Na3YCl6 (R-3): calculated and measured properties

### Lattice constant c
| source | value | notes |
|---|---|---|
| expt. | 18.684 Å | diffraction structure refinement |
| DFT (r2SCAN) | 18.75 Å | calculated |
| DFT (PBEsol) | 18.47 Å | calculated |

### Lattice constant a
| source | value | notes |
|---|---|---|
| expt. | 6.973 Å | diffraction structure refinement |
| DFT (PBEsol) | 7.013 Å | calculated |
| DFT (r2SCAN) | 6.966 Å | calculated |